| Formula | Symmetry | System | Functional | Remark | Result | lab value |
|---|---|---|---|---|---|---|
| cesium silver gold selenide (CsAgAu2Se2) | #12 | - | hybrid DFT (HSE06) | - | calculated lowest direct bandgap 2.704 eV | - |
| ScBiSbInO6 | #146 | external pressure of 6 GPa | hybrid DFT (HSE06) | - | calculated lowest direct bandgap 3.954 eV | - |
| tungstenite (tungsten(IV) sulfide) | #194 | (0001)-plane biaxial strain: +0.75% | GFN1-xTB (tight binding) | doubtful: it relaxed to a cell whose proportions differ from the given one's by over 8% | calculated lowest direct bandgap 2.025 eV | unstrained WS2 (P63/mmc): smallest direct gap 2.0 eV (300 K, A exciton transition energy, exciton binding not added) |
| KLaTi2O6 | C2/m | -2% uniaxial strain along [010] | hybrid DFT (HSE06) | - | calculated lowest direct bandgap 5.120 eV | - |
| strontium cadmium bismuth fluoride (SrCdBiF) | #129 | uniaxially strained by -2% along [110] | hybrid DFT (HSE06) | - | calculated lowest direct bandgap 0.877 eV; strain energy Es 1.397 meV atom⁻¹; σ (uniaxial, tension positive) -0.908 GPa | - |
| SnCdSeTe | #186 | with the lattice vectors of SnZnSeTe | SCAN | - | calculated lowest direct bandgap 0.767 eV | - |
| wurtzite carborundum | - | under +6.75% shear between [11-20] and [1-100] | hybrid DFT (HSE06) | - | calculated lowest direct bandgap 4.790 eV | unstrained SiC (cubic, F-43m): smallest direct gap 6.0 eV (300 K) |
| indium aluminum nitride (InAl2N3) | #44 | (001)-plane biaxial strain: +2.4% | DFT-PBEsol | - | calculated lowest direct bandgap 1.779 eV | - |
| cubic trihafnium tetranitride | - | uniaxially strained by -1.5% along [110] | DFT-PBEsol | - | calculated lowest direct bandgap 0.987 eV | unstrained Hf3N4 (I-43d): band gap 2.05 eV (soft X-ray absorption and emission spectroscopy) |
| rubidium strontium cadmium chloride (Rb2SrCdCl6) | #225 | - | r²SCAN+D3(BJ) | - | calculated lowest direct bandgap 5.030 eV | - |
| wurtzite indium monoarsenide | - | uniaxially strained by -1.6% along [0001] | hybrid DFT (HSE06) | - | calculated lowest direct bandgap 0.532 eV | InAs (wurtzite, P63mc): band gap 0.44 eV (nanostructure, 300 K, polarized photocurrent spectroscopy) |
| silver zinc fluoride (Ag2ZnF4) | #82 | - | HISS+SOC | - | calculated lowest direct bandgap 4.205 eV; mh* (harmonic average over directions) 5.627 m₀; Voigt–Reuss–Hill shear modulus 2.84 GPa; VRH Young's modulus 8.21 GPa; single-crystal elastic constant C11 27.80 GPa; single-crystal elastic constant C12 27.17 GPa | - |
| intermetallic NaCaBi | #216 | - | mBEEF | - | calculated lowest direct bandgap 1.428 eV | - |
| InAl2P2As | P3m1 | +4.5% biaxial strain in the (10-10) plane, other dimensions held | hybrid DFT (HSE06) | - | calculated lowest direct bandgap 1.127 eV | - |
| Mg2NaInSe4 | Cm | - | DFT (r2SCAN) | - | calculated lowest direct bandgap 1.466 eV | - |
| RbLiCdSe2 | I-4m2 | - | hybrid DFT (HSE06) | - | calculated lowest direct bandgap 2.460 eV | - |
| Sn2ZrS3Se3 | P3m1 | at 2 GPa | HSE06+D3(BJ) | - | calculated lowest direct bandgap 1.509 eV | - |
| CoSb2-type iridium dinitride | - | uniaxially strained by +1.2% along [010] | hybrid DFT (HSE06) | - | calculated lowest direct bandgap 1.869 eV; strain energy Es 3.478 meV atom⁻¹; σ (uniaxial, tension positive) 10.26 GPa | - |
| YLiSSe | #35 | - | DD-r²SCANH | - | calculated lowest direct bandgap 3.419 eV | - |
| ZnGeTeO6 | #149 | - | DFT (r2SCAN) | - | calculated lowest direct bandgap 2.917 eV | - |
| InAlN2 | I-42d | - | hybrid DFT (HSE06) | - | calculated lowest direct bandgap 2.550 eV | Al0.5In0.5N (alloy, wurtzite, P63mc): optical gap 2.56 eV (film, sputtered on sapphire, degenerate n-type 10^20-10^21 cm-3, Burstein-Moss shifted) |
| Cu2B2STe2Se | C2 | - | hybrid DFT (HSE06) | - | calculated lowest direct bandgap 1.752 eV | - |
| Ba4SiGeS4Se4 | Pm | +0.75% uniaxial strain along [010] | PBEsol+D3 | - | calculated lowest direct bandgap 2.080 eV | - |
| SrZrSeO6 | #149 | with the lattice vectors of SrZrTeO6 | hybrid DFT (HSE06) | - | calculated lowest direct bandgap 3.525 eV | - |
| sodium aluminum selenide (NaAlSe2) | #5 | uniaxially strained by +1.2% along [010] | hybrid DFT (HSE06) | - | calculated lowest direct bandgap 3.771 eV | - |
| Cd3Hg2S2Te3 | Imm2 | - | hybrid DFT (HSE06) | - | calculated lowest direct bandgap 0.628 eV; mh* (harmonic average over directions) 0.369 m₀ | - |
| IrSbTe | #198 | - | hybrid DFT (HSE06) | - | calculated lowest direct bandgap 1.668 eV | - |
| wurtzite ZnTe | P63mc | - | DD-RSH-CAM | - | calculated lowest direct bandgap 2.480 eV | ZnTe (P63mc): band gap 2.3 eV (nanostructure, micro-photoluminescence of single nanowires at room temperature) |
| potassium copper phosphide (K3Cu3P2) | #166 | - | WC | - | calculated lowest direct bandgap 1.213 eV | - |
| Sc2InGaO6 | P-3m1 | -3% uniaxial strain along [0001], other dimensions held | RS-DDH | - | calculated lowest direct bandgap 4.249 eV | - |
| ordered CuGa0.5Al0.5S2 | #121 | - | evGW@r²SCAN | - | calculated lowest direct bandgap 2.189 eV | - |
| w-BN | P63mc | -0.5% biaxial strain in the (11-20) plane | revM11 | - | calculated lowest direct bandgap 15.54 eV | BN (hexagonal (layered), P63/mmc): smallest direct gap 6.42 eV (film, 300 K, photocurrent excitation spectroscopy) |